Computed values

| formula | space group | case | measured | method | remark | result |
|---|---|---|---|---|---|---|
| ZrCo5 | #216 | - | - | DFT-r2SCAN | - | B0 177 GPa |
| RuRh2In3 | #139 | biaxial ε∥ = +0.75%, (001) plane | - | DFT-r2SCAN | - | lattice parameter along the a axis 4.566 Å; cell parameter along the c axis 19.11 Å; density 10.86 g cm⁻³; mean nearest-neighbour distance 2.776 Å; shortest Rh–X distance (X in the first shell) 2.776 Å; maximum distance from Rh to its first-shell neighbors 2.791 Å |
| Cs2TaOCl5 | I4mm | - | - | DFT-PBEsol | without LO-TO splitting | top zone-centre optical mode 901 cm^-1 |
| Y2AuPd3 | #99 | under uniaxial strain of +0.5% in the [100] direction | - | DFT-HSE06 | - | atomic volume 19.7 Å³ per atom |
| Nb3Au4 | #139 | - | - | DFT-r2SCAN | - | formation enthalpy -0.12 eV per atom |
| Sc3IrRhSn | #139 | - | - | DFT-r2SCAN | - | atomic volume 18.8 Å³ per atom |
| LaMn2GeSi | I4mm | +0.5% biaxial strain in the (001) plane | - | MS-PBEl | - | net magnetization 0.86 Bohr magnetons per atom |
| TlAgSe | P4/nmm | - | TlAgSe (Pnma): volume = 25.11 Å³/atom (diffraction) | DFT (LDA) | - | atomic volume 23.2 Å³ per atom |